Computed values

[WC] ScAlN2 [I41/amd], (001) surface, 8.4 Å film (remark: doubtful: it includes the strain energy of another functional's geometry): surface energy = 1.54 J/m²
[DFT (LDA)] atokite (Pd3Sn), (111) surface plane, 13.8 Å slab (remark: doubtful: it includes the strain energy of another functional's geometry): surface energy = 1.59 J/m²
[rVV10] tetragonal calcium carbide (CaC2) [I4/mmm, tetragonal] (remark: doubtful: it includes the strain energy of another functional's geometry): formation energy = -0.21 eV per atom [experiment: formation enthalpy -59.8 kJ/mol (C11, 298 K)]
[HSE06@PBE] hexagonal BN [P-6m2, hexagonal], ultrathin sheet, 3-layer: ionization potential = 6.60 eV
[DFT-PBEsol] tetragonal chromium silicide (CrSi2) [I4/mmm, tetragonal], Ta-on-Cr substitution, site fraction 1/9: density of states within about 0.4 eV of the Fermi level = 0.233 states/eV per atom
[SevenNet-0+D3(BJ) (machine-learned potential)] TiGeO4 [Cmmm], neutral O vacancy (next to 1 Ge and 2 Ti), 24-atom cell, from the pure elements: formation energy = 4.75 eV
[DFT-PBEsol] orthorhombic Ga4As3Bi [Pmm2, orthorhombic], Si-on-As substitution (site 1 of 2), Si doping level: 16.7%: lattice constant a = 4.020 Å, lattice constant b = 8.233 Å, lattice constant c = 5.909 Å, change in volume per atom = -1.010 %
[PBE+D3] Zn2SSe [P63mc], (10-10) surface, 6.8 Å film: calculated smallest direct gap = 1.633 eV
[DFT-PBE] hexagonal Mn-Ir compound Mn3Ir [P6_3/mmc, hexagonal]: lattice constant a = 5.167 Å, lattice constant c = 4.041 Å, density = 12.69 g/cm³, mean distance to the nearest neighbour = 2.460 Å, shortest distance between two atoms = 2.425 Å [experiment: Mn3Ir (L12 (AuCu3 type), Pm-3m): density 11070 kg/m³]
[PBE+D3(BJ)] rhombohedral AgP2BiSe6 [R-3, rhombohedral], ultrathin sheet, 3-layer: cleavage energy = 0.37 J/m²
[DFT-r2SCAN] alpha-CuInSe2(110) slab, 8.3 Å slab: ionization potential = 5.15 eV [experiment: CuInSe2 (I-42d): ionisation energy 5.65 eV (single crystal, (011) face, photoelectron spectroscopy)]
[DFT-PBE] orthorhombic calcium mercury fluoride (CaHgF4) [Cmmm, orthorhombic]: calculated band gap = 2.58 eV
[DFT-PBE] trigonal hafnium zirconium selenide (HfZrSe4) [P-3m1, trigonal], P-on-Se substitution (site 4 of 4), site fraction 1/24: calculated gap between filled and empty levels = 0.000 eV
[optB88-vdW] rhombohedral ZnSiN2(11-20) slab [R3m, rhombohedral], 4.6 Å slab (remark: doubtful: it includes the strain energy of another functional's geometry): surface energy = 1.76 J/m²
[DFT-PBE] hexagonal titanium rhenium silicide (TiReSi) [P-62m, hexagonal], (10-10) surface plane, 13.8 Å slab: work function = 4.50 eV
[DFT (LDA)] BeZnO2 [P3m1], (11-20) surface, 4.5 Å film: electron affinity = 3.99 eV